Calculated properties

Fr$_{2}$KI$_{3}$ (P-3m1, trigonal), P-3m1 order with 17% unlike pairs by PET-MAD-S 1.6+D3(BJ) (machine-learned potential) => average volume per atom 53.8 Å³ per atom
C5BCl2MnO5 (Fdd2), at 3 GPa by rVV10 => average volume per atom 14.3 Å³ per atom; vs observed: C5BCl2MnO5 (Fdd2) at ambient pressure: volume 17.30 Å³/atom (173 K, diffraction)
Zr$_{6}$AlCrO$_{2}$ (Amm2, orthorhombic), at 8 GPa by PET-MAD-S 1.6 (machine-learned potential) => average volume per atom 15.9 Å³ per atom
TaC (P-62m) by SCAN => average volume per atom 12.0 Å³ per atom; vs observed: TaC (Fm-3m): volume 11.04 Å³/atom (diffraction)
MnOs$_{6}$Ga (P-6m2, hexagonal) by HISS => average volume per atom 13.3 Å³ per atom
ordered Ta$_{0.5}$Nb$_{0.5}$Al$_{3}$ (P4/mmm, tetragonal) by GGA-PBEsol => average volume per atom 15.6 Å³ per atom
Ag$_{3}$AuHg$_{2}$O$_{8}$ (P-1, triclinic), +1% uniaxial strain along [100] by HSE => average volume per atom 13.0 Å³ per atom
MgCu$_{5}$Sn (P4/mmm, tetragonal) by rVV10 => average volume per atom 15.6 Å³ per atom
HfZrTiN$_{2}$ (Cm, monoclinic) by MACE-MPA-0 (machine-learned potential) => average volume per atom 13.4 Å³ per atom
SrTiN$_{2}$O$_{8}$ (C2/c, monoclinic) by SevenNet-0+D3(BJ) (machine-learned potential) => average volume per atom 11.5 Å³ per atom
rhombohedral S (R-3), at 8 GPa by rev-vdW-DF2 => average volume per atom 17.6 Å³ per atom; vs observed: S (R-3) at ambient pressure: volume 23.56 Å³/atom (183 K, diffraction)
SnZn$_{3}$ (Pm-3m, cubic) by OFR2 => average volume per atom 17.3 Å³ per atom
W$_{2}$AlC (P6$_{3}$/mmc, hexagonal) by r2SCAN+SOC => average volume per atom 13.0 Å³ per atom
V3C (Pnma) by GFN1-xTB (tight binding) (remark: doubtful: it relaxed to a cell whose proportions differ from the given one's by over 8%) => average volume per atom 11.6 Å³ per atom
TiSi2-type titanium digermanide, +1% biaxial strain in the (010) plane by GGA-PBEsol => average volume per atom 15.8 Å³ per atom; vs observed: unstrained TiGe2 (Fddd): volume 15.97 Å³/atom (diffraction)
Co2Si3 (P-3m1) by GAM => average volume per atom 11.3 Å³ per atom
C6H9N3S2 (P21), at 0.5 GPa by rVV10 => average volume per atom 10.9 Å³ per atom
1T-palladium ditelluride, +3% biaxial strain in the (10-10) plane by DFT-LDA => average volume per atom 24.3 Å³ per atom; vs observed: unstrained PdTe2 (P-3m1): volume 23.90 Å³/atom (113 K, diffraction)
Ti$_{8}$Co$_{3}$Cu (C222, orthorhombic) by GGA-PBEsol => average volume per atom 14.4 Å³ per atom
BeZnSeTe (Pmm2, orthorhombic) by GGA-PBEsol => average volume per atom 22.1 Å³ per atom
AuCl$_{3}$ (auric chloride) (P2$_{1}$/c, monoclinic), at 0.5 GPa by r2SCAN+D3(BJ) => average volume per atom 25.0 Å³ per atom; vs observed: AuCl3 (P21/c) at ambient pressure: volume 26.81 Å³/atom (diffraction)
In$_{6}$CN$_{2}$ (C2/m, monoclinic) by MACE-MPA-0 (machine-learned potential) => average volume per atom 18.1 Å³ per atom
TiCo8 (I4/mmm) by GGA-PBEsol => average volume per atom 10.7 Å³ per atom
Y$_{2}$Ni$_{3}$ZnGe$_{4}$ (P-4m2, tetragonal), at 16 GPa by r2SCAN+rVV10 => average volume per atom 14.5 Å³ per atom